## PbSnTe2 (P4/mmm), +1.6% uniaxial strain along [001]
r2SCAN results
mean transverse normal strain: -0.075 %

## trigonal Fe3CoPtNi (P3m1), -1.5% biaxial strain in the (0001) plane
PET-OMat-S (machine-learned potential) results
strain energy per atom: 6.230 meV per atom
average in-plane stress (σxx + σyy)/2 (tensile > 0): -5.586 GPa

## orthorhombic TbIrSi2 (Immm), -1% uniaxial strain along [100]
PBE results
remark: doubtful
DOS within ~0.4 eV of EF: 1.352 states/eV per atom
spin polarization ratio near the Fermi energy: -72.44 %

## tetragonal TaMoRu3Co3 (P4mm)
PBEsol results
DOS within ~0.2 eV of EF: 0.876 states/eV per atom

## trigonal HfSnS3Se (P3m1), +1.2% uniaxial strain along [1-100]
HSE06 results
calculated smallest direct gap: 2.222 eV

## Fe2MnNi2 (R-3m)
MACE-MPA-0 (machine-learned potential) results
E_f: 0.0 eV per atom

## tetragonal scandium niobate (I-4m2)
revTPSS results
remark: doubtful: it includes the strain energy of another functional's geometry
E_f: -2.9 eV per atom

## rhombohedral Ni4Zn (R-3m), -0.8% uniaxial strain along [0001]
MACE-MPA-0 (machine-learned potential) results
strain energy per atom: 0.653 meV per atom
uniaxial tensile stress (negative in compression): -2.296 GPa

## monoclinic CuGaI4 (P2/m), at 4.5 GPa
r²SCAN+D3(BJ) results
average volume per atom: 27 A^3/atom
experiment: CuGaI4 (I-4) at ambient pressure: volume = 35.91 Å³/atom (diffraction)

## beta-tridymite SiO2 (P63/mmc)
PBE+D3(BJ) results
remark: doubtful
directionally averaged hole effective mass (harmonic mean): 1.487 m_0

## tetragonal BaPbZr2O6 (P4/mmm), -4.5% uniaxial strain along [110]
PBE0@PBE results
calculated bandgap: 5.4 eV

## monoclinic Li2ZrO3 (C2/c), +0.5% biaxial strain in the (001) plane
PBEsol results
calculated smallest direct gap: 3.855 eV
experiment: unstrained Li2ZrO3 (C2/c): smallest direct gap = 5.5 eV (powder, UV-vis diffuse reflectance)

## monoclinic CoAsP (P2_1), -3.6% biaxial strain in the (001) plane
PET-OMat-S (machine-learned potential) results
average volume per atom: 14 A^3/atom

## tetragonal Ga3B2N5 (I-4m2), +1.5% shear strain between [001] and [110]
LAK results
electron effective mass: 0.33 m_0

## monoclinic WCrB8 (C2/m), -4.5% biaxial strain in the (100) plane
RPBE results
DOS within ~0.2 eV of EF: 0.101 states/eV per atom

## Pb3C2Ge (Imm2)
r²SCAN+rVV10 results
remark: doubtful: it includes the strain energy of another functional's geometry
E_f: 1.1 eV per atom

## CaPbRu2O6 (P4/mmm)
PBE results
ρ: 7.323 g/cm3
average distance from each atom to its closest neighbor: 2.130 Å
a: 3.953 Å
unit-cell edge length c: 7.914 Å
mean distance d_avg of the 6 nearest atoms from the Ru site: 1.978 Å

## TaMnCoAl (F-43m)
PBEsol results
average volume per atom: 13 A^3/atom

## hexagonal CoCuAl6 (P-6m2), at 2.5 GPa
PBEsol results
average volume per atom: 14 A^3/atom

## monoclinic Al2Ga2N3As (Cm)
PBEsol results
calculated bandgap: 0.0 eV

## WMoS4, sheet
HSE06@PBE results
CBM depth below vacuum: 3.6 eV

## triclinic HfSnGeSiO8 (P-1)
PBE results
remark: doubtful: it includes the strain energy of another functional's geometry
E_f: -2.2 eV per atom

## tetragonal Ba3SrZr2Pb2O12 (I4mm)
r2SCAN results
remark: doubtful
directionally averaged hole effective mass (harmonic mean): 0.722 m_0

## monoclinic YSc3In2N6 (Cm), -0.75% uniaxial strain along [100]
PBE results
average volume per atom: 13 A^3/atom

## rhombohedral NaCr3Fe2O8 (R-3m)
r2SCAN results
magnetic moment per atom: 0.1 μB per atom

## TiTaSi4 (C2/m), +1% biaxial strain in the (001) plane
PBEsol results
a: 13.72 Å
unit-cell parameter b: 3.561 Å
unit-cell edge length c: 7.112 Å
ρ: 6.522 g/cm3
average distance from each atom to its closest neighbor: 2.495 Å
shortest Ti–neighbor distance in the first coordination shell: 2.575 Å

## rock-salt indium monotelluride, -3% uniaxial strain along [001], other dimensions held
PBE results
DOS within ~0.2 eV of EF: 0.487 states/eV per atom
average vF: 9.241 10⁵ m/s
uniaxial tensile stress (negative in compression): -2.944 GPa

## rhombohedral SnRuN2 (R3m)
r²SCAN+rVV10 results
DOS within ~0.2 eV of EF: 0.376 states/eV per atom
average vF: 2.666 10⁵ m/s

## monoclinic InGaO3 (Cm), -0.8% biaxial strain in the (010) plane
PBEsol results
a: 12.44 Å
unit-cell parameter b: 3.243 Å
unit-cell edge length c: 5.976 Å
ρ: 6.489 g/cm3
average distance from each atom to its closest neighbor: 1.937 Å
shortest In–neighbor distance in the first coordination shell: 2.000 Å

## rhombohedral Al3GaS6 (R3)
PBEsol results
calculated smallest direct gap: 2.137 eV

## δ-NbNi3, -1% biaxial strain in the (001) plane
PBE results
first-shell Nb bond distance (max.): 2.653 Å
(001) out-of-plane strain: 0.908 %

## ScSbSeTe2, sheet
HSE06 results
remark: doubtful
E_vac − E_VBM: 5.4 eV